Calculated properties

When Ruddlesden–Popper Ti3Sr4O10 is calculated with rigid-ion Morse (force field), the volume is 13 Å3/atom. We ran PET-MAD-S 1.6 (machine-learned potential) on GaIn2P3 in I-4m2 ((110) plane strained biaxially by -1%) and found that its volume is 24 Å3/atom. When CdMgNF in P3m1 ((0001) plane strained biaxially by -1.5%) is calculated with PET-OMat-S (machine-learned potential), the energy relative to the unstrained structure is 2.989 meV/atom and the average in-plane stress (tensile positive) is -2.058 GPa. When Rb2PtF6 in P-3m1 is calculated with r2SCAN, the calculated E_gap is 3.2 eV. When TiSi2C2Sn in P3m1 (at 8 GPa) is calculated with MACE-MPA-0 (machine-learned potential), the volume is 13 Å3/atom. When PbSrSiGeO6 in Pmmm ((001) plane strained biaxially by -1.5%) is calculated with PBE+D3(BJ), the energy relative to the unstrained structure is 6.911 meV/atom and the average in-plane stress (tensile positive) is -6.950 GPa. Experiment gives unstrained CeO2 (fluorite, Fm-3m) a band gap of 3.2 eV (single crystal, UV-visible absorption). When ceria (CeO2) in Fm-3m (+2% axial strain in the [110] direction) is calculated with PBE, the calculated E_gap is 1.8 eV. When GaAl2N2Sb in P3m1 is calculated with LDA (remark: doubtful), the electronic DOS in a window of about ±0.2 eV centered on the Fermi energy is 0.186 states/eV per atom.